Simulation summary

Q: What does HSE06 give for Cs2AgCrCl6 [P-3m1] (-1% uniaxial strain along [11-20])?
A: The calculated VBM–CBM gap is 3.08 eV.

Q: What does PBE give for KNaCl2 [#164] ((0001) plane strained biaxially by -0.75%)?
A: The calculated VBM–CBM gap is 4.92 eV.

Q: What does HSE06@PBE give for BeIBr [#46] ((001) plane strained biaxially by -2.4%)?
A: The calculated VBM–CBM gap is 5.35 eV.

In experiments on BaTiO3 (P4mm), the band gap is 3.3 eV (n-type).
Task: estimate the GW (G0W0 from PBEsol) result for BaTiO3 [Amm2] (-1.5% uniaxial strain along [001]).
Answer: calculated VBM–CBM gap 3.66 eV

Task: estimate the PBE result for Hf4CN3 [#47] (-1.2% axial strain in the [001] direction).
Answer: calculated VBM–CBM gap 0.00 eV

Q: What does GFN1-xTB (tight binding) give for InB5N6 [#189] (pressurized to 2 GPa)?
A: The calculated VBM–CBM gap is 1.50 eV.

As measured, unstrained WSe2 (P63/mmc) has a band gap of 1.2 eV (indirect).
Task: estimate the HSE06@PBE result for 2H-tungsten diselenide ((0001) biaxial strain, ε∥ = +1.6%, ε⊥ = 0).
Answer: calculated VBM–CBM gap 1.27 eV

Task: estimate the HSE06@PBE result for a 2D sheet of tin monosulfide (SnS).
Answer: calculated VBM–CBM gap 1.99 eV

Q: What does HSE06 give for YScN2 [#12] (+1.6% axial strain in the [100] direction) (remark: doubtful: the step to a band edge, which was taken from another method's bands, may not hold here)?
A: The calculated VBM–CBM gap is 0.92 eV.

When unstrained ZnTiO3 (R-3) is measured, the band gap is 3.06 eV.
Q: What does r2SCAN give for zinc metatitanate (ZnTiO3) [#221] (constrained to the CdTiO3 lattice)?
A: The calculated VBM–CBM gap is 0.00 eV.

Experimentally, Ga4As3P (alloy, F-43m) has a band gap of 1.72 eV (film, photoluminescence).
Q: What does LDA give for Ga4As3P [#8] ((001) biaxial strain, ε∥ = -3%, ε⊥ = 0)?
A: The calculated VBM–CBM gap is 0.74 eV.

When CuAlSe2 (I-42d) is measured, the band gap is 2.67 eV (295 K).
Q: What does PBE give for chalcopyrite copper aluminum diselenide?
A: The calculated VBM–CBM gap is 0.84 eV.